Simulation summary

1. FeTiTe (F$\bar{4}$3m, No. 216): r2SCAN with spin–orbit coupling (remark: The undoped crystal's own electrons and holes change the coefficient by 10 μV/K or more up to 10¹⁸ per cm³ at 900 K, and the second set's often at heavier doping and lower temperature too. Those values hang on the gap, and on giving electrons and holes the same relaxation time. r2SCAN usually makes a gap too narrow) undoped electrical conductivity over relaxation time at 900 K 0.0089 ×10¹⁸ per Ω m s
2. Sr3NiPtO6 (R-3c), at 300 K: r2SCAN+U ω at 50% κ$_{ph}$ accumulation 56 cm⁻¹, ω at 90% κ$_{ph}$ accumulation 171 cm⁻¹
3. BaMgCoF$_6$ (C2/c, No. 15): r2SCAN+U magnetization M 0.33 μB/atom
4. ScZn$_2$ (P6$_3$/mmc, No. 194): DFT (r2SCAN) superconducting energy gap 0.12 meV, London penetration length 73 nm, superconducting coherence length 340 nm, phonon-enhanced Sommerfeld coefficient 8.2 mJ/(K² mol of formula units), spin-summed density of states at the Fermi energy 0.80 per eV per atom, free-carrier plasma frequency 3.3 eV
5. dihafnium nitride (Hf$_2$N) (P$\bar{3}$m1, No. 164): PBEsol with spin–orbit coupling resistivity temperature coefficient α at room temperature 0.39 % per K, volume resistivity at 77 K 6.3 micro-ohm cm, lowest 8 nm nanowire resistivity among the three axes at room temperature 47 micro-ohm cm, 300 K current-weighted mean free path of conduction electrons 2.8 nm, Drude lifetime τ$_D$ at room temperature 6.6 fs, electronic contribution to the thermal conductivity at room temperature (Wiedemann–Franz law) 17 W/m·K
6. HfAuGa (P-6m2): DFT (r2SCAN) resistivity temperature coefficient α at room temperature 0.35 % per K, volume resistivity at 77 K 11 micro-ohm cm, lowest 8 nm nanowire resistivity among the three axes at room temperature 97 micro-ohm cm, 300 K current-weighted mean free path of conduction electrons 14 nm, Drude lifetime τ$_D$ at room temperature 16 fs, electronic contribution to the thermal conductivity at room temperature (Wiedemann–Franz law) 14 W/m·K
7. K2Ni3S4 (Fddd), electrons: r2SCAN with spin–orbit coupling (remark: The undoped crystal's own electrons and holes change the coefficient by 10 μV/K or more up to 10¹⁹ per cm³ at 900 K, and the second set's often at heavier doping and lower temperature too. Those values hang on the gap, and on giving electrons and holes the same relaxation time. r2SCAN usually makes a gap too narrow. HSE06 gives these bands a gap of 2.20 eV) thermopower S with 1e+18 carriers/cm³ at 900 K -402 uV/K, thermopower S with 1e+19 carriers/cm³ at 900 K -525 uV/K, thermopower S with 1e+20 carriers/cm³ at 900 K -366 uV/K, thermopower S with 1e+21 carriers/cm³ at 900 K -166 uV/K
8. YMoN3 (P21/m), electrons: HSE06 with spin–orbit coupling thermopower S with 1e+18 carriers/cm³ at 900 K -647 uV/K, thermopower S with 1e+19 carriers/cm³ at 900 K -449 uV/K, thermopower S with 1e+20 carriers/cm³ at 900 K -258 uV/K, thermopower S with 1e+21 carriers/cm³ at 900 K -111 uV/K
9. NaTa3O8 (Ibam): DFT (r2SCAN) volume per atom 11.0 Å³/atom [experiment: volume 11.05 Å³/atom (diffraction)]
10. Ca3Si2As4 (C2/c), at 300 K: DFT (r2SCAN) median MFP of heat-carrying phonons 36 nm, κ-weighted median phonon speed 2.5 km s⁻¹, κ-weighted median phonon relaxation time 13 ps
11. Y3Ga5SnO14 (P321): DFT (r2SCAN) (remark: has imaginary modes) ion-clamped dielectric constant 3.73, RI 1.93, optical birefringence 0.044, reflectance in the transparent region below the gap 0.101, electronic part of the polarisability (α$_{el}$) 32.1 Å³ per formula unit, maximum polar-mode LO frequency ω$_{LO}$ 751 cm⁻¹
12. BaSO4 (Pnma), electrons: HSE06 with spin–orbit coupling (PF/τ)_max (300 K) 3.8 ×10¹⁰ W/(m K² s), (PF/τ)_max (600 K) 8.8 ×10¹⁰ W/(m K² s), (PF/τ)_max (900 K) 15 ×10¹⁰ W/(m K² s)
13. La2OSe2 (Pnma), at 300 K: r2SCAN+rVV10 median v$_g$ of heat-carrying phonons along the direction of lowest κ 1.1 km s⁻¹, median phonon lifetime (heat-carrying modes, minimum-κ direction) 23 ps
14. Sn$_5$S$_6$ (C2/m, No. 12): r2SCAN+rVV10 Fermi-level density of states g(E$_F$) in the presence of SOC 0.31 per eV per atom
15. double perovskite NaGdMgWO$_6$: r2SCAN and HSE06 (remark: signs depend on the cell's orientation) piezoelectric charge coefficient d34 6.4 pC/N, piezoelectric charge coefficient d36 0.1 pC/N
16. Bi$_6$WO$_{12}$ (R$\bar{3}$, No. 148), at 300 K: r2SCAN+rVV10 κ$_{ph}$ 2.0 W/m·K, lattice thermal conductivity κ$_{pure}$ of isotopically pure material 2.0 W/m·K, lattice thermal conductivity of a polycrystal with 100 nm grains 1.7 W/m·K, lattice thermal diffusivity (D$_{lat}$) 0.89 mm²/s, C$_V$ 2.29 MJ/(m³ K), heat-capacity-weighted anharmonic linewidth-to-frequency ratio in percent 4.8